Calculated properties

| Compound | Symmetry | System | Functional | Remark | Result | expt. |
|---|---|---|---|---|---|---|
| HfZrN2Br2 | - | ultrathin sheet | PBE | - | ionisation energy 6.31 eV | - |
| tetragonal PbTiO3 | P4mm | biaxial ε_∥ = -3.6%, (001) plane | PBEsol | - | energy difference ΔE with respect to the unstrained lattice 9.749 meV/atom; avg. in-plane stress (+ = tension) -3.953 GPa | - |
| ZrPtS4 | P2/m | biaxial ε_∥ = -3%, (100) plane | PBE+rVV10L | - | theoretical electronic band gap 0.41 eV | - |
| Ag4Cu5Sn2Sb | Cm | biaxial ε_∥ = -4.5%, (001) plane | PET-MAD-S 1.6 (machine-learned potential) | - | volume 16.1 Å³ per atom | - |
| zinc-blende SiC | - | ε_[110] = +1.5%, uniaxial | GFN1-xTB (tight binding) | - | energy difference ΔE with respect to the unstrained lattice 2.732 meV/atom; longitudinal stress in uniaxial tension (+) or compression (−) 5.154 GPa | - |
| Ag2CoMn3O8 | R3m | - | PBE+U | - | unit-cell parameter a 6.050 Å; lattice parameter c 15.62 Å | - |
| EuZnCl4 | Pnna | - | PBE+U | - | unit-cell parameter a 7.155 Å; b-axis length 9.595 Å; lattice parameter c 9.412 Å | - |
| InGa2AlO6 | R3 | +2.4% biaxial strain in the (0001) plane | PBE | - | theoretical electronic band gap 2.31 eV | - |
| LiLaW2O8 | I-4 | biaxial ε_∥ = -1%, (001) plane | PBEsol | - | perpendicular strain ε_⊥ along the (001) normal 0.737 % | - |
| Hf2TiSiO8 | I-4m2 | [110], [001] shear strain component = +2.4% | HSE06 | - | theoretical electronic band gap 5.54 eV | - |
| WMoSe4 | P-6m2 | - | PBE0 | - | theoretical lowest direct bandgap 2.397 eV | WMoSe4 (alloy, P63/mmc): smallest direct gap = 1.56 eV (optical absorption at room temperature) |
| In2GaSb3 | Imm2 | +1.2% uniaxial strain along [100] | PET-OMat-S (machine-learned potential) | - | energy difference ΔE with respect to the unstrained lattice 0.756 meV/atom; longitudinal stress in uniaxial tension (+) or compression (−) 0.598 GPa | - |
| sulvanite-type Cu3TaSe4 | - | ε_[111] = +1.6%, uniaxial | r2SCAN+D3(BJ) | - | effective mass of electrons 1.05 m_0 | - |
| Mg2ZnO3 | C2/m | biaxial ε_∥ = -1%, (001) plane | PBEsol | - | longest Mg bond length in the first coordination shell 2.117 Å; perpendicular strain ε_⊥ along the (001) normal 0.725 % | - |
| hexagonal Na3Sb | P6_3/mmc | at 4 GPa | r2SCAN | - | (V − V_0)/V_0 -12.96 % | - |
| VSSe | - | ultrathin sheet | PBE | - | E_vac − E_CBM 5.57 eV | - |
| CdZnSnO4 | Imma | ε_[100] = -4.5%, uniaxial | PBEsol | - | energy difference ΔE with respect to the unstrained lattice 10.14 meV/atom; longitudinal stress in uniaxial tension (+) or compression (−) -5.500 GPa | - |
| Na2Zn | I4/mcm | - | PBE | - | volume 27.4 Å³ per atom | - |
| HfSnS3Se | - | ultrathin sheet | rev-vdW-DF2 | doubtful: it includes the strain energy of another functional's geometry | formation energy per atom -0.91 eV/atom | - |
| Lu2ScInN4 | I-4m2 | biaxial ε_∥ = -0.75%, (110) plane | MACE-MPA-0 (machine-learned potential) | - | energy difference ΔE with respect to the unstrained lattice 1.976 meV/atom; avg. in-plane stress (+ = tension) -3.373 GPa | - |
| K2HgO2 | I4/mmm | -3% biaxial strain in the (110) plane | PBEsol | - | avg. in-plane stress (+ = tension) -3.324 GPa | - |
| ordered Si0.5Ge0.5C | P-6m2 | - | HSE06 | - | theoretical electronic band gap 1.97 eV | - |
| YSc2N3 | C2/m | biaxial ε_∥ = +0.5%, (001) plane | PBE | - | unit-cell parameter a 5.728 Å; b-axis length 9.924 Å; lattice parameter c 5.685 Å; density 4.818 g/cm³; average nearest-neighbor distance 2.292 Å; smallest first-neighbour distance of yttrium 2.383 Å | - |
| InB2AlP4 | Amm2 | +2% uniaxial strain along [001] | PBE | - | volume 17.2 Å³ per atom | - |
| V4Fe4CO | Pmmm | - | PBEsol | doubtful | volume 11.0 Å³ per atom | - |
| N2OCl | R-3m | - | rev-vdW-DF2 | - | volume 13.2 Å³ per atom | - |
| ScSn2NbO6 | P4/mmm | - | PBE | doubtful | hole eff. mass (directional harmonic avg.) 0.400 m_0 | - |
| SnGeSeTe | R3m | - | MACE-MPA-0 (machine-learned potential) | - | formation energy per atom -0.27 eV/atom | - |
| orthorhombic Sb2Se3 | Pnma | -1.5% biaxial strain in the (100) plane | r2SCAN+D3(BJ) | - | unit-cell parameter a 12.20 Å; b-axis length 3.926 Å; lattice parameter c 11.36 Å; density 5.866 g/cm³; average nearest-neighbor distance 2.650 Å; smallest first-neighbour distance of antimony 2.606 Å | Sb2Se3 (Pnma): a = 11.68, b = 3.98, c = 11.58 Å (diffraction, on the paper's own axes); unstrained Sb2Se3 (orthorhombic, Pnma): density = 5.84 g/cm³ |
| LiBaAs | P-6m2 | biaxial ε_∥ = -1.2%, (0001) plane | r2SCAN | doubtful; without LO-TO splitting | highest Γ-point phonon frequency 325 cm^-1 | - |
| K3Sb2Cl9 | P321 | - | r2SCAN | - | volume 32.3 Å³ per atom | - |
| MgZn3O4 | Amm2 | +2% uniaxial strain along [100], other dimensions held | PBE | - | hole eff. mass (directional harmonic avg.) 0.667 m_0 | - |